Calculated properties

monoclinic LiBaLaWO6 (Pc) by HSE06 hybrid DFT → calculated band-gap energy 4.72 eV
orthorhombic Fr2AgVSe4 (Fddd) by HSE06 hybrid DFT → calculated band-gap energy 2.00 eV
trigonal Pd3Au8In (P3m1) by r2SCAN meta-GGA → calculated band-gap energy 0.00 eV
rhombohedral GaSiTe (R-3m) by HSE06 hybrid DFT → calculated band-gap energy 1.18 eV
tetragonal AgMg2AlTe4 (I-4) by r2SCAN meta-GGA → calculated band-gap energy 2.16 eV
hexagonal MgMoN2 (P6_3/mmc) by HSE06 hybrid DFT → calculated band-gap energy 1.22 eV
MnAl7Nb8O31F (P1) by HSE06 hybrid DFT → calculated band-gap energy 2.52 eV
tetragonal Sr2Ge4TeO12 (P4/nbm) by HSE06 hybrid DFT → calculated band-gap energy 4.09 eV
monoclinic Sr7Pb2Ta2N6 (C2/c) by HSE06 hybrid DFT → calculated band-gap energy 0.00 eV
rhombohedral HoCuO2 (R-3m) by HSE06 hybrid DFT (remark: 4f levels left out) → calculated band-gap energy 3.92 eV
tetragonal CuInI4 (I-4) by HSE06 hybrid DFT → calculated band-gap energy 2.78 eV
BiS2 (C2/m) by r2SCAN+rVV10 → calculated band-gap energy 1.31 eV [experiment: band gap = 1.1 eV (monoclinic high-pressure phase, powder, UV-Vis-NIR spectroscopy)]